Calculated properties

Crystal  Symmetry  System  experimental value  Theory  Atomic volume [Å^3/atom]
Ga2O3  R3m, rhombohedral  ε_biax = -1.5% in the (0001) plane  unstrained Ga2O3 (C2/m): volume 10.44 Å³/atom (273 K, diffraction)  DFT-PBEsol  10.0